r²SCAN run on TiGeO4 [Pnc2] finished: volume = 9.7 Å³/atom
MACE-MPA-0 (machine-learned potential) run on monoclinic Sr2HfRuO6 [C2/m], +4.5% biaxial strain in the (001) plane finished: volume = 13.9 Å³/atom
GGA-PBE run on orthorhombic Fe2CoNi5 [Pmmm] finished: volume = 11.1 Å³/atom
PET-OMAD-S (machine-learned potential) run on tetragonal silicon disulfide, +0.8% biaxial strain in the (001) plane finished: volume = 21.9 Å³/atom [experiment: unstrained SiS2 (I-42d): volume = 21.34 Å³/atom (diffraction)]